Simulation summary

Task: estimate the DFT (PBEsol) result for Ti6Sn2As (space group #189).
Answer: lowest optical phonon frequency at Γ (imaginary shown as negative) 103.2 cm⁻¹

Task: estimate the HSE06 hybrid DFT result for Ti4CoAl3 (space group #8).
Answer: calculated bandgap 0.00 eV

Q: What does DFT (PBEsol) give for IrRhZnAl (space group P-43m)?
A: The density of electronic states g(E) within roughly 0.4 eV on either side of the Fermi level is 0.314 states/eV per atom and the total-energy difference E − E(ordered F-43m) is -4.614 meV/atom.

Task: estimate the HSE06 hybrid DFT result for VCo4Si5 (space group P3m1).
Answer: calculated bandgap 0.00 eV

Q: What does DFT (PBEsol) give for BaTa2S6 (space group #12) ((100) in-plane biaxial strain of +2%)?
A: The cell volume per atom is 27.0 Å3/atom.

Q: What does N12 give for Sr2TaNO3 (space group #71) ((001) in-plane biaxial strain of +1.5%)?
A: The cell volume per atom is 14.7 Å3/atom.

Task: estimate the DFT (PBEsol) result for Ti3Ga3Al2 (space group #47).
Answer: density of electronic states g(E) within roughly 0.2 eV on either side of the Fermi level 0.543 states/eV per atom, G_VRH 78.15 GPa, isotropic Young's modulus in the Voigt–Reuss–Hill (VRH) scheme 192.0 GPa, Poisson's ratio from the Hill-averaged bulk and shear moduli 0.228, polycrystalline longitudinal elastic wave velocity vl 6.347 km/s and polycrystalline shear wave velocity 3.766 km/s

Task: estimate the rSCAN result for Ba9Te2SeC9 (space group #189).
Answer: calculated lowest direct band-gap energy E_dir 1.125 eV

Q: What does MACE-MPA-0 (machine-learned potential) give for Cu2Co2Al7 (space group #12) (remark: without LO-TO splitting)?
A: The highest optical phonon frequency at Γ is 407 cm⁻¹.

Q: What does TASK give for LaY4LuO9 (space group #8) (remark: doubtful)?
A: The hole effective mass (harmonic mean over directions) is 3.720 m₀.

Q: What does MACE-MPA-0 (machine-learned potential) give for Y4PSb3 (space group #65)?
A: The incompressibility is 62 GPa.

Q: What does optB86b-vdW give for chalcopyrite ZnSiP2 ((110) in-plane biaxial strain of -1.6%)?
A: The calculated bandgap is 1.13 eV.
In the lab, unstrained ZnSiP2 (I-42d) shows a band gap of 2.07 eV (experimental pseudodirect gap quoted from Landolt-Börnstein).

Q: What does B1WC give for LuSiNO2 (space group #74)?
A: The calculated bandgap is 3.50 eV.

Q: What does DFT (PBEsol) give for MnV2B4 (space group #71)?
A: The lowest optical phonon frequency at Γ (imaginary shown as negative) is 212.7 cm⁻¹.

Q: What does optB88-vdW give for YSc2AlN4 (space group #47)?
A: The me* is 0.27 m₀.

Q: What does SOGGA11-X give for wurtz-stannite Cu2ZnGeSe4 (lattice parameters set to Cu2ZnSiSe4 values)?
A: The calculated lowest direct band-gap energy E_dir is 2.920 eV and the median photon energy hν for optical transitions is 7.644 eV.
Experimentally, unstrained Cu2ZnGeSe4 (I-4) has a band gap of 1.38 eV (powder, diffuse reflectance).